Calculated properties

r²SCAN predicts that BaC4O4 [No. 140] (remark: without LO-TO splitting) has a maximum zone-center phonon frequency (no LO-TO splitting) of 1820 cm⁻¹.
r²SCAN predicts that rhombohedral BaTiO3 [No. 160] has a volume per atom of 13.0 Å^3/atom. Experimentally, BaTiO3 (R3m) has a volume of 12.84 Å³/atom (diffraction).
r²SCAN+rVV10 predicts that Pb(SCN)2 [No. 15] has a net magnetic moment μ of 0.00 μB per atom.
GGA-PBE gives K2As2P [C2/m] a net magnetic moment μ of 0.00 μB per atom.